Simulation summary

SCAN+rVV10 run on LaYO3 in Imma, #74 finished: calculated Eg = 4.32 eV
HSE06 hybrid DFT run on Rb2LaBiSe4 in P2/m, #10 finished: calculated Eg = 2.35 eV
rMGGAC run on wurtzite BP in P63mc finished: calculated Eg = 1.40 eV; vs experimental value: BP (F-43m): band gap = 2.0 eV (298 K)
revPBE0 run on RbLiS in P-6m2, on the lattice of RbLiSe finished: calculated Eg = 4.04 eV
HSE06 hybrid DFT run on ZnHfN2 in P3m1, +4.5% uniaxial strain along [0001] finished: calculated Eg = 2.72 eV
HSE06 hybrid DFT run on Sc3BiAs4O16 in P2, #3 finished: calculated Eg = 4.95 eV
HSE06 hybrid DFT run on SrAs2O6 in C2/m finished: calculated Eg = 4.09 eV
HSE06 hybrid DFT run on pyrochlore Lu2V2O7, [110] axis strained uniaxially by +2.4% (remark: doubtful) finished: calculated Eg = 2.01 eV
DSH run on BeTe in P42/mnm, #136 finished: calculated Eg = 2.98 eV; vs experimental value: BeTe (F-43m): band gap = 2.8 eV
HSE06 hybrid DFT run on ZrTi2B2 in I4/mmm, #139 finished: calculated Eg = 0.00 eV
evGW0@PBEsol run on Al4BP5 in R3m finished: calculated Eg = 2.05 eV
SCAN+rVV10 run on GaAl2N3 in Imm2, #44, constrained to the ScAl2N3 lattice finished: calculated Eg = 3.09 eV; vs experimental value: GaAl2N3 (alloy, P63mc): band gap = 4.87 eV (film, optical transmittance and reflectance)
HSE06 hybrid DFT run on Ag2ZnSiS4 in I-4, #82 finished: calculated Eg = 2.78 eV; vs experimental value: Ag2ZnSiS4 (Pc): optical gap = 3.28 eV
HSE06 hybrid DFT run on AgZn2AlO4 in I-42m, #121 finished: calculated Eg = 1.89 eV
r2SCAN-L run on Mg5PdAl in P4/mmm, #123 finished: calculated Eg = 0.00 eV
B3LYP run on ordered Mg0.5Zn0.5O in P-4m2, #115, uniaxial strain ∥ [001]: +2%, transverse dimensions constant finished: calculated Eg = 4.01 eV; vs experimental value: Mg0.5Zn0.5O (alloy, P63mc): band gap = 4.5 eV (film)
HSE06 hybrid DFT run on δ1-MoN, +2.4% shear deformation between [11-20] and [0001] finished: calculated Eg = 0.00 eV; vs experimental value: unstrained MoN (P63mc): band gap = 0 eV (a metal, no gap)
HSE06 hybrid DFT run on RbCrF6 in R-3, -3.6% biaxial strain in the (0001) plane, other dimensions held finished: calculated Eg = 2.87 eV
HSE06 hybrid DFT run on KNaTl2Br4 in P2/m, #10 finished: calculated Eg = 3.89 eV
HSE06 hybrid DFT run on monoclinic Ga2O3, [100] axis strained uniaxially by -2.4% finished: calculated Eg = 4.18 eV; vs experimental value: unstrained Ga2O3 (C2/m): band gap = 4.9 eV (bulk)
HSE06 hybrid DFT run on W2Ru2CN in Imm2 finished: calculated Eg = 0.00 eV
DSH run on K2NbO3F in I4mm, #107 finished: calculated Eg = 4.81 eV
TASK run on LiSiNO in R3m, #160 finished: calculated Eg = 5.66 eV
DD-RSH-CAM run on CsSr2Nb3O10 in P4/mmm, #123 finished: calculated Eg = 4.13 eV
HISS run on In7P2As3Sb2 in R3m, #160 finished: calculated Eg = 0.23 eV
HSEsol run on Hf2V3Co in R-3m, #166, [11-20] axis strained uniaxially by -2% finished: calculated Eg = 0.00 eV
rSCAN run on PtSiO3 in C2/m, #12 finished: calculated Eg = 1.43 eV
r2SCAN meta-GGA run on PdSiSO2 in Pmma, #51, external pressure of 4 GPa finished: calculated Eg = 0.00 eV
DD-r2SCANH run on chalcopyrite MgSiP2, [110] axis strained uniaxially by -2% finished: calculated Eg = 2.32 eV; vs experimental value: unstrained MgSiP2 (chalcopyrite, I-42d): band gap = 2.03 eV (298 K, pseudodirect, E perpendicular to c, photoconductivity)
HSE06 hybrid DFT run on Ti4ZnInO2 in P-6m2, #187 finished: calculated Eg = 0.00 eV
HSE06 hybrid DFT run on TaWSe2Te2 in P-6m2, #187 (remark: doubtful: a missing or small moment may come from starting with too little spin, or none) finished: calculated Eg = 0.00 eV
HSE06 hybrid DFT run on Pb2MgSnSe4 in P2/m finished: calculated Eg = 0.18 eV